{"compound": "zinc-blende GaN", "space_group": "F-43m", "system": "+1.6% uniaxial strain along [001]", "experiment": "unstrained GaN (zincblende, F-43m): band gap 3.3 eV (0 K, direct)", "method": "HSE06", "computed band gap [eV]": 2.72}
{"compound": "BiSb₆", "space_group": "C2/m", "method": "PBE", "computed band gap [eV]": 0.00}
{"compound": "tetragonal SrSnO3", "space_group": "I4/mcm", "experiment": "SrSnO3 (Pnma): band gap 3.9 eV (powder, 295 K, UV-Vis-NIR reflectance)", "method": "r2SCAN", "computed band gap [eV]": 2.22}
{"compound": "TlGaPAs", "space_group": "P3m1", "method": "r2SCAN", "computed band gap [eV]": 0.00}
{"compound": "ordered Si₂.₅Ge₀.₅N₄", "space_group": "Pm", "method": "HSE06@PBE", "computed band gap [eV]": 5.44}
{"compound": "TiWO₅", "space_group": "I4mm", "system": "at 4 GPa", "method": "r2SCAN", "computed band gap [eV]": 1.15}
{"compound": "ordered ScIn₀.₅Al₀.₅O₃", "space_group": "R3", "method": "HSE03", "computed band gap [eV]": 5.28}
{"compound": "Cd2Zn2S3Se", "space_group": "P3m1", "method": "HSE06@PBE", "computed band gap [eV]": 2.03}
{"compound": "ordered Ge₀.₂₅Sn₀.₇₅O₂", "space_group": "P2/m", "method": "WC", "computed band gap [eV]": 0.94}
{"compound": "Ga₂CS", "space_group": "P3m1", "method": "GW (G0W0 from LDA)", "computed band gap [eV]": 1.69}
{"compound": "Mo₂Pt₄NiSi₅", "space_group": "Pm", "system": "+2% uniaxial strain along [001]", "method": "LDA", "computed band gap [eV]": 0.00}
{"compound": "HfTiIr2Si4", "space_group": "Pm", "system": "at 3 GPa", "method": "PBE", "computed band gap [eV]": 0.00}
{"compound": "Hg", "space_group": "P6/mmm", "experiment": "Hg (solid, R-3m): band gap 0 eV (a metal, no gap)", "method": "PBE+D3", "computed band gap [eV]": 0.00}
{"compound": "LaKO₂", "space_group": "P6₃/mmc", "method": "PBE", "computed band gap [eV]": 1.17}
{"compound": "WMo₂ReS₈", "space_group": "Pmm2", "method": "rev-vdW-DF2", "computed band gap [eV]": 0.00}
{"compound": "alpha-Si₃N₄", "system": "-0.8% biaxial strain in the (0001) plane", "experiment": "unstrained Si3N4 (P31c): optical gap 5.6 eV (powder, diffuse reflectance edge)", "method": "PBE0@PBE", "computed band gap [eV]": 6.99}
{"compound": "Rb₂PbCdF₆", "space_group": "P4/mmm", "method": "AM05", "computed band gap [eV]": 1.58}
{"compound": "SiO₂", "space_group": "C2", "experiment": "SiO2 (phase not stated): band gap 9.0 eV (300 K)", "method": "HSE06@PBE", "computed band gap [eV]": 7.54}
{"compound": "MgCu₃O₄", "space_group": "P3m1", "method": "PBEsol", "computed band gap [eV]": 0.00}
{"compound": "Ag₂Sn₃", "space_group": "P-3m1", "system": "-2% uniaxial strain along [11-20]", "method": "PBE", "computed band gap [eV]": 0.00}
{"compound": "LiAg₃Cl₄", "space_group": "P-43m", "method": "optB88-vdW", "computed band gap [eV]": 2.09}
{"compound": "LaYHf₂O₇", "space_group": "Imma", "method": "PBE", "computed band gap [eV]": 3.81}
{"compound": "Sc₂PbSnO₆", "space_group": "R-3", "method": "revPBE", "computed band gap [eV]": 3.09}
{"compound": "ordered W₀.₅Mo₀.₅S₂", "space_group": "Pm", "experiment": "W0.5Mo0.5S2 (alloy, P63/mmc): band gap 1.4 eV (photoluminescence at ambient conditions)", "method": "HSE03", "computed band gap [eV]": 1.22}